DFT results

Within GGA-PBEsol, wurtzite InAs(10-10) surface (space group P6_3mc, No. 186) (7.4 Å film) is found to have a valence band maximum below the vacuum level of 4.92 eV. As measured, InAs (F-43m) has an ionisation energy of 5.3 eV (photoemission threshold). Ga3AlAs4(010) surface (space group Cm, No. 8) (7.9 Å film) was studied in GGA-PBE, where its valence band maximum below the vacuum level equals 5.21 eV. Within GGA-PBE, the (11-20) surface of CuInO2 (space group R3m) (5.2 Å film) is found to have a valence band maximum below the vacuum level of 4.55 eV. A two-dimensional crystal of Si3C5 was studied in GGA-PBEsol, where its valence band maximum below the vacuum level equals 4.99 eV. Within DFT-LDA, Li2TaNbO6(010) surface (space group Amm2, No. 38) (13.3 Å film) is found to have a valence band maximum below the vacuum level of 7.86 eV. Within PW91, TiSiC2(11-20) surface (space group P6_3mc, No. 186) (4.8 Å film) is found to have a valence band maximum below the vacuum level of 4.18 eV. Within r²SCAN, A-type Gd2O3(0001) surface (5.8 Å film) is found to have a valence band maximum below the vacuum level of 6.15 eV. Within GGA-PBE, NaYF4(11-20) surface (space group R-3m, No. 166) (7.7 Å film) is found to have a valence band maximum below the vacuum level of 7.41 eV. Li4AgCl5(100) surface (space group I4/mmm, No. 139) (5.6 Å film) was studied in HSE, where its valence band maximum below the vacuum level equals 5.72 eV. Within r²SCAN, the (0001) surface of geikielite (MgTiO3) (space group R-3) (9.4 Å film) is found to have a valence band maximum below the vacuum level of 4.49 eV. Within WC, SnGe2STe2(010) surface (space group Cm, No. 8) (6.3 Å film) is found to have a valence band maximum below the vacuum level of 4.80 eV. Within GGA-PBEsol, the (11-20) surface of Mg2Zn3S3Se2 (space group R3m) (5.9 Å film) is found to have a valence band maximum below the vacuum level of 6.05 eV. Within HSE06@PBE, Mg4ZnO5(010) surface (space group Immm, No. 71) (8.4 Å film) is found to have a valence band maximum below the vacuum level of 6.32 eV. Within HSE06@PBE, the (110) surface of orthorhombic tridymite (SiO2) (space group C222_1, No. 20) (4.4 Å film) is found to have a valence band maximum below the vacuum level of 9.71 eV. As measured, SiO2 (amorphous) has an ionisation energy of 9.4 eV. A sheet of 3R-WS2 (space group R3m) (4 layers) was studied in rSCAN (remark: doubtful), where its valence band maximum below the vacuum level equals 5.15 eV. When WS2 (R3m) is measured, the ionisation energy is 5.74 eV (film, 1 layer). Within WC, α-Al2O3(0001) surface (space group R-3c, No. 167) (4.3 Å film) is found to have a valence band maximum below the vacuum level of 5.75 eV. SnGe2S3(11-20) surface (space group P3m1, No. 156) (5.8 Å film) was studied in GGA-PBEsol, where its valence band maximum below the vacuum level equals 4.50 eV. Within LAK, wurtzite MgTe(10-10) surface (4.0 Å film) is found to have a valence band maximum below the vacuum level of 6.05 eV. A two-dimensional crystal of AgSbBr4 (space group P2/m, No. 10) (3 layers) was studied in SCAN, where its valence band maximum below the vacuum level equals 6.31 eV. zinc blende GaSb(110) surface (6.6 Å film) was studied in r²SCAN, where its valence band maximum below the vacuum level equals 4.80 eV. Experiment gives it an ionisation energy of 4.91 eV ((110) face). Within DFT-LDA, the (11-20) surface of In3P2As (space group P3m1) (6.3 Å film) is found to have a valence band maximum below the vacuum level of 5.26 eV. SnZnSeTe(11-20) surface (space group R3m, No. 160) (10.2 Å film) was studied in GGA-PBEsol, where its valence band maximum below the vacuum level equals 4.83 eV. Within PBE+D3(BJ), a two-dimensional crystal of W2Mo2S5Se3 (space group Cm, No. 8) (2 layers) (remark: doubtful) is found to have a valence band maximum below the vacuum level of 4.92 eV. A two-dimensional crystal of HfZr2TiS8 (space group Amm2, No. 38) (1 layer) was studied in DFT-LDA, where its valence band maximum below the vacuum level equals 6.36 eV.